Task: estimate the r2SCAN+rVV10 result for Ag2MgSnTe4 (space group I-4).
Answer: cell volume per atom 33.0 Å³/atom

Q: What does r2SCAN give for rock-salt mercury(II) selenide?
A: The cell volume per atom is 23.6 Å³/atom.
Experiment gives HgSe (F-43m) a volume of 28.07 Å³/atom (diffraction).

Q: What does r2SCAN+rVV10 give for PF3 (space group Cm)?
A: The cell volume per atom is 15.8 Å³/atom.

Task: estimate the OFR2 result for ErPtGa5 (space group P4/mmm).
Answer: cell volume per atom 17.8 Å³/atom

Task: estimate the r2SCAN+rVV10 result for BaCa3Se4 (space group R-3m).
Answer: cell volume per atom 28.2 Å³/atom

Q: What does r2SCAN give for HfTiN2 (space group P63/mmc)?
A: The cell volume per atom is 10.7 Å³/atom.

Task: estimate the r2SCAN result for La2Tc3Ni (space group R-3m).
Answer: cell volume per atom 18.9 Å³/atom

Q: What does r2SCAN+rVV10 give for calcium iodate (space group P21)?
A: The cell volume per atom is 15.5 Å³/atom.
In the lab, Ca(IO3)2 (P21/c) shows a volume of 15.66 Å³/atom (diffraction).